Computed values

formula & space group & case & method & remark & result & experiment \\
\hline
SnCoLa$_{2}$ & R3m, #160 & biaxial ε$_{∥}$ = -0.8%, (11$\bar{2}$0) plane & DFT (PBEsol) & - & electronic DOS in a window of about ±0.2 eV centered on the Fermi energy 0.891 states/eV per atom; avg. Fermi velocity v$_{F}$ 2.459 10⁵ m/s; energy difference ΔE with respect to the unstrained lattice 0.737 meV/atom; mean biaxial stress (tension positive) -0.614 GPa & - \\
Zn2Mg2SeTe3 & R3m & - & r2SCAN meta-GGA & - & mean atomic volume 29.3 Å³ per atom & - \\
ZrHfCS & P6$_{3}$mc, #186 & - & DFT (PBEsol) & - & lowest optical phonon frequency at Γ (imaginary shown as negative) 87.25 cm-1; e-ph resistivity at 300 K (I ∥ ab) 10.71 μΩ cm; ρ$_{ph}$(300 K) along c 18.89 μΩ cm; λ$_{e}$-ph 0.138; mean free path of electrons at 300 K 24.00 nm & - \\
hafnium dioxide & C2/m, #12 & - & HSE06 hybrid DFT & - & calculated band-gap energy 6.57 eV & HfO2 (phase not stated): band gap 5.5 eV \\
4H-silicon carbide & - & [0001]–[1$\bar{1}$00] shear strain: +4.5% & non-SCC DFTB (tight binding) & without LO-TO splitting & maximum zone-center phonon frequency (no LO-TO splitting) 830 cm-1 & unstrained SiC (3-layer polytype, F-43m): highest zone-centre phonon 795 cm⁻¹ (Raman) \\
GaAl5 & P-3m1 & - & r2SCAN meta-GGA & - & electronic DOS in a window of about ±0.2 eV centered on the Fermi energy 0.365 states/eV per atom; intraband plasma frequency ω$_{p}$ (isotropic average) 11.35 eV; bare in-plane plasma frequency ω$_{p}$,ab 11.25 eV; intraband plasma frequency ω$_{p}$ (E ∥ c) 11.55 eV; directionally averaged resistivity–mean free path product 5.789 10⁻¹⁶ Ω m²; resistivity–mean free path product in the basal plane 5.856 10⁻¹⁶ Ω m² & - \\
SnPbGe2Si2 & P-1 & - & r2SCAN meta-GGA & - & density ρ 5.566 g/cm^3; mean nearest-neighbour (NN) spacing 2.487 Å; unit-cell parameter a 7.248 Å; b lattice parameter 7.298 Å; cell length c 7.304 Å; average bond length from Sn to its 4 closest atoms 2.687 Å & - \\
TiTaC & Pmmn, #59 & - & DFT (PBEsol) & - & mean atomic volume 13.1 Å³ per atom & - \\